How well do first-principles methods describe CaRh3B2 (P6/mmm)?

### Volume
| source | value | notes |
|---|---|---|
| r²SCAN | 13 Å³/atom | calculated |
| PBE | 13.22 Å³/atom | calculated |
| measured | 12.98 Å³/atom | diffraction |